DFT results

With GGA-PBEsol, we obtain for Sc₂AlN₃ (Immm, No. 71) (remark: doubtful: it includes the strain energy of another functional's geometry) a formation energy of -1.8 eV atom⁻¹.
Calculations on Li₂GeO₃ (Cmc2₁, No. 36) with r2SCAN meta-GGA yield a calculated band gap of 4.4 eV. Experiment gives Li2GeO3 (Cmc21) an optical gap of 6.0 eV.
Calculations on the (001) surface of diamond cubic Si (Fd-3m) (6.8 Å film, hydrogen-capped) with GGA-PBEsol yield an ionisation energy of 5.2 eV.
With PET-OMat-S (machine-learned potential), we obtain for a neutral sulfur vacancy (site 1 of 2) in Cd₂SSe (R3m, No. 160) (pure-element reservoirs, 32-atom supercell) a formation energy E_f of 2.7 eV.